1. BaPt3P (space group P4mm), on the lattice of SrPt3P: PBEsol resistivity times mean free path, ρλ (along c) 11.07 10⁻¹⁶ Ω m²
2. CoPdSi (space group P4/nmm): HSE06 density of states within about 0.4 eV of the Fermi level 0.382 states/eV per atom
3. AlAsO4 (space group P2/c): CHGNet 0.3.0 (machine-learned potential) volume 9 Å³/atom [lab value: AlAsO4 (P3121): volume 13.61 Å³/atom (173 K, diffraction)]
4. Sn2ZrS4Te2 (space group P3m1): rVV10 bulk modulus 33 GPa
5. B6AsP3Sb2 (space group P1): PBEsol Vickers hardness (empirical estimate) 18.81 GPa, longitudinal speed of sound in a polycrystal 7.980 km/s, transverse speed of sound in a polycrystal 5.092 km/s, elastic Debye temperature 696.0 K
6. chalcopyrite CdGeP2 (space group I-42d), -1.5% uniaxial strain along [001]: LDA calculated band gap 0.6 eV [lab value: unstrained CdGeP2 (I-42d): band gap 1.8 eV (0 K)]
7. CTe2 (space group Pa-3), at 3 GPa: r2SCAN+D3(BJ) (remark: without LO-TO splitting) highest zone-center phonon 1109 cm-1
8. SnSi4C5 (space group I-4): PBEsol static dielectric constant 11
9. PtMn (space group Pm-3m): r2SCAN (remark: not the ground state; without LO-TO splitting) highest zone-center phonon 204 cm-1
10. Sc2MnAuC (space group P4/mmm), at 4 GPa: PBEsol+DMFT (remark: not the ground state) largest lasting moment of a d shell in the paramagnet 2.527 μB, largest instantaneous moment of a d shell 2.956 μB
11. Pd7Sb (space group Fm-3m): rev-vdW-DF2 density of states within about 0.2 eV of the Fermi level 1.239 states/eV per atom
12. LiCa2AsO (space group P4/mmm): MACE-MPA-0 (machine-learned potential) bulk modulus 61 GPa